DFT results

In5AlP4As2 (P3m1), -3% biaxial strain in the (0001) plane / r²SCAN / lattice parameter along the a axis 4.038 Å / unit-cell edge length c 20.86 Å / crystallographic density Dx 4.931 g/cm³ / average nearest-neighbour interatomic distance 2.490 Å / shortest Al nearest-neighbour distance 2.364 Å / distance from aluminum to the furthest atom in its first coordination sphere 2.466 Å
AlInN2 (P3m1) / PBEsol / lattice parameter along the a axis 3.223 Å / unit-cell edge length c 16.08 Å / crystallographic density Dx 5.848 g/cm³ / average nearest-neighbour interatomic distance 1.987 Å
Ag2Li (P-3m1) / PBEsol / lattice parameter along the a axis 2.835 Å / unit-cell edge length c 6.881 Å / crystallographic density Dx 7.720 g/cm³ / average nearest-neighbour interatomic distance 2.760 Å
Fe12K2P7 (P-6) / PBE / lattice parameter along the a axis 9.175 Å / unit-cell edge length c 3.617 Å
In5PAs4 (I-4m2), +3% (001) biaxial strain / PBE / lattice parameter along the a axis 4.479 Å / unit-cell edge length c 29.64 Å / crystallographic density Dx 5.053 g/cm³ / average nearest-neighbour interatomic distance 2.680 Å / shortest In nearest-neighbour distance 2.639 Å / distance from indium to the furthest atom in its first coordination sphere 2.699 Å
Sn3Cu2Ag10Sb (Pm), [010] axis strained uniaxially by +1.6% / r²SCAN / lattice parameter along the a axis 5.983 Å / unit cell dimension b 4.783 Å / unit-cell edge length c 10.21 Å / crystallographic density Dx 9.569 g/cm³ / average nearest-neighbour interatomic distance 2.866 Å / shortest Sn nearest-neighbour distance 2.816 Å
4H-ZnS, -1.5% (0001) biaxial strain / PBEsol / lattice parameter along the a axis 3.730 Å / unit-cell edge length c 12.52 Å / crystallographic density Dx 4.292 g/cm³ / average nearest-neighbour interatomic distance 2.303 Å / shortest Zn nearest-neighbour distance 2.302 Å / distance from zinc to the furthest atom in its first coordination sphere 2.317 Å; vs lab value: unstrained ZnS (4H, P63mc): a = 3.82, c = 12.48 Å; unstrained ZnS (wurtzite, P63mc): density 4.09 g/cm³ (natural mineral)
Ge2ZrTiO6 (P4/mmm) / LDA / lattice parameter along the a axis 3.964 Å / unit-cell edge length c 7.838 Å / crystallographic density Dx 5.127 g/cm³ / average nearest-neighbour interatomic distance 2.081 Å
TaHfSe2Te2, nanosheet, +4% uniaxial strain along the shortest lattice vector / PBEsol / lattice parameter along the a axis 3.798 Å / unit cell dimension b 6.285 Å / average nearest-neighbour interatomic distance 2.673 Å / thickness between the outermost atoms 3.395 Å / shortest Se nearest-neighbour distance 2.593 Å / distance from selenium to the furthest atom in its first coordination sphere 2.644 Å
NbTaP2 (P-6m2), pressure: 8 GPa / r²SCAN / lattice parameter along the a axis 3.273 Å / unit-cell edge length c 6.601 Å / crystallographic density Dx 9.104 g/cm³ / average nearest-neighbour interatomic distance 2.508 Å / shortest P nearest-neighbour distance 2.507 Å / distance from phosphorus to the furthest atom in its first coordination sphere 2.510 Å
Fe5O2F8 (P2_1) / PBE+U / lattice parameter along the a axis 7.999 Å / unit cell dimension b 4.773 Å / unit-cell edge length c 10.06 Å / β angle of the conventional unit cell 107.7 °
Mo2V2S7Se (Pm), -1% uniaxial strain along [001] / PBE+D3(BJ) / lattice parameter along the a axis 5.475 Å / unit cell dimension b 3.163 Å / unit-cell edge length c 11.78 Å / crystallographic density Dx 4.863 g/cm³ / average nearest-neighbour interatomic distance 2.378 Å / shortest V nearest-neighbour distance 2.342 Å
AgK2SbBr6 (Fm-3m), pressure: 3 GPa / r²SCAN / lattice parameter along the a axis 10.79 Å / crystallographic density Dx 4.157 g/cm³ / average nearest-neighbour interatomic distance 2.908 Å / shortest Ag nearest-neighbour distance 2.675 Å / distance from silver to the furthest atom in its first coordination sphere 2.675 Å / change in cell volume -8.710 %
LiMg7 (P-6m2) / PBEsol / lattice parameter along the a axis 6.333 Å / unit-cell edge length c 5.053 Å / crystallographic density Dx 1.675 g/cm³ / average nearest-neighbour interatomic distance 3.113 Å / shortest Li nearest-neighbour distance 3.105 Å / distance from lithium to the furthest atom in its first coordination sphere 3.167 Å
LiICl2 (R-3m), at 4.5 GPa / PBE+D3(BJ) / lattice parameter along the a axis 5.950 Å / unit-cell edge length c 9.547 Å / crystallographic density Dx 3.484 g/cm³ / average nearest-neighbour interatomic distance 2.326 Å / shortest Li nearest-neighbour distance 2.264 Å / distance from lithium to the furthest atom in its first coordination sphere 2.264 Å
ZrTaCa2O6 (P4/mmm), pressure: 2.5 GPa / LDA / lattice parameter along the a axis 5.653 Å / unit-cell edge length c 3.997 Å / crystallographic density Dx 5.828 g/cm³ / average nearest-neighbour interatomic distance 2.144 Å / average distance from the Zr site to its 6 nearest neighbors 2.025 Å
MgHgSeTe (R3m), -4.5% uniaxial strain along [1-100] / PBEsol / lattice parameter along the a axis 4.316 Å / unit-cell edge length c 21.65 Å / crystallographic density Dx 5.961 g/cm³ / average nearest-neighbour interatomic distance 2.655 Å / shortest Mg nearest-neighbour distance 2.596 Å / distance from magnesium to the furthest atom in its first coordination sphere 2.810 Å
NaLiTa2S6 (R32) / PBEsol / lattice parameter along the a axis 6.510 Å / unit-cell edge length c 16.19 Å / crystallographic density Dx 4.898 g/cm³ / average nearest-neighbour interatomic distance 2.441 Å / shortest Ta nearest-neighbour distance 2.393 Å / distance from tantalum to the furthest atom in its first coordination sphere 2.440 Å
Zn7MgO8 (Cm), [100] axis strained uniaxially by +3% / PBEsol / lattice parameter along the a axis 22.23 Å / unit cell dimension b 3.217 Å / unit-cell edge length c 5.572 Å / crystallographic density Dx 5.291 g/cm³ / average nearest-neighbour interatomic distance 1.977 Å / shortest Mg nearest-neighbour distance 1.965 Å
Li2La2Cr3O10 (Immm) / PBE+U / lattice parameter along the a axis 3.855 Å / unit cell dimension b 3.894 Å / unit-cell edge length c 25.41 Å
GaS (P63mc) / PBE+D3(BJ) / lattice parameter along the a axis 3.591 Å / unit-cell edge length c 30.82 Å / crystallographic density Dx 3.928 g/cm³ / average nearest-neighbour interatomic distance 2.341 Å / shortest S nearest-neighbour distance 2.341 Å / distance from sulfur to the furthest atom in its first coordination sphere 2.341 Å; vs lab value: GaS (hexagonal (lamellar), P63/mmc): density 3.86 g/cm³
Bi2Ga2Cd (Cmmm) / r2SCAN+D3(BJ) / lattice parameter along the a axis 3.391 Å / unit cell dimension b 24.92 Å / unit-cell edge length c 3.091 Å / crystallographic density Dx 8.515 g/cm³ / average nearest-neighbour interatomic distance 2.854 Å
ZnGa6SiN8 (Pm) / PBEsol / lattice parameter along the a axis 5.504 Å / unit cell dimension b 3.140 Å / unit-cell edge length c 10.28 Å / crystallographic density Dx 5.830 g/cm³ / average nearest-neighbour interatomic distance 1.884 Å / β angle of the conventional unit cell 90.25 °
SnZrBa2Se6 (P4/mmm) / PBEsol / lattice parameter along the a axis 5.232 Å / unit-cell edge length c 10.55 Å / crystallographic density Dx 5.509 g/cm³ / average nearest-neighbour interatomic distance 2.826 Å
RuO4 (C2/c) / r2SCAN+D3(BJ) / lattice parameter along the a axis 9.142 Å / unit cell dimension b 4.307 Å / unit-cell edge length c 8.270 Å / crystallographic density Dx 3.768 g/cm³ / β angle of the conventional unit cell 116.7 °; vs lab value: density 3.29 g/cm³ (monoclinic, 298 K)
Re4Y2SiGeC2 (Amm2), -0.8% (001) biaxial strain / PBEsol / lattice parameter along the a axis 7.256 Å / unit cell dimension b 3.905 Å / unit-cell edge length c 10.90 Å / crystallographic density Dx 11.26 g/cm³ / average nearest-neighbour interatomic distance 2.195 Å / shortest Ge nearest-neighbour distance 2.501 Å
AlGa2As3 (I-4m2), [110] axis strained uniaxially by +2% / PBE / lattice parameter along the a axis 4.096 Å / unit-cell edge length c 17.08 Å / crystallographic density Dx 4.535 g/cm³ / average nearest-neighbour interatomic distance 2.491 Å / shortest Al nearest-neighbour distance 2.487 Å / distance from aluminum to the furthest atom in its first coordination sphere 2.487 Å
MgKSb (P4/nmm), -3% (001) biaxial strain / LDA / lattice parameter along the a axis 4.579 Å / unit-cell edge length c 8.243 Å / crystallographic density Dx 3.559 g/cm³ / average nearest-neighbour interatomic distance 3.059 Å / shortest K nearest-neighbour distance 3.460 Å / distance from potassium to the furthest atom in its first coordination sphere 3.720 Å; vs lab value: unstrained MgKSb (P4/nmm): a = 4.812, c = 8.202 Å
TiZrBa2O6 (P4mm), -2.4% (001) biaxial strain / PBE / lattice parameter along the a axis 4.052 Å / unit-cell edge length c 8.581 Å / crystallographic density Dx 6.008 g/cm³ / average nearest-neighbour interatomic distance 2.152 Å / shortest Zr nearest-neighbour distance 2.028 Å / distance from zirconium to the furthest atom in its first coordination sphere 2.471 Å
Zn2NCl (R3m), -1% (0001) biaxial strain / PBE+D3(BJ) / lattice parameter along the a axis 3.408 Å / unit-cell edge length c 19.39 Å / crystallographic density Dx 4.601 g/cm³ / average nearest-neighbour interatomic distance 2.043 Å / shortest Cl nearest-neighbour distance 2.425 Å / distance from chlorine to the furthest atom in its first coordination sphere 2.425 Å
SnGe3Si (R3m) / LDA / lattice parameter along the a axis 4.066 Å / unit-cell edge length c 49.94 Å / crystallographic density Dx 5.082 g/cm³ / average nearest-neighbour interatomic distance 2.452 Å
Ni3GeSi2 (P2_1/m), +1% (001) biaxial strain / PBEsol / lattice parameter along the a axis 5.762 Å / unit cell dimension b 3.179 Å / unit-cell edge length c 7.837 Å / crystallographic density Dx 7.062 g/cm³ / average nearest-neighbour interatomic distance 2.348 Å / shortest Ge nearest-neighbour distance 2.358 Å